When tetragonal Ni2Si2Th in P4/nmm is calculated with r2SCAN, the atomic volume is 15.6 Å3/atom. In the lab, Ni2Si2Th (I4/mmm) shows a volume of 15.87 Å³/atom (diffraction).

When trigonal Bi2Pb3Te6 in P3_112 is calculated with r2SCAN+rVV10, the minimum optical vibrational frequency is 25 1/cm and the max. Gamma-point phonon frequency (incl. LO/TO splitting) is 129 1/cm.

We ran r2SCAN on orthorhombic Cl7CsNa2Sn2 in Fmm2 and found that its B_0 is 12 GPa.

When hexagonal B5BeZr3 in P-62m is calculated with phonons alone in r2SCAN, at 300 K, the r2SCAN electron mean free path at 300 K is 18.4 nm.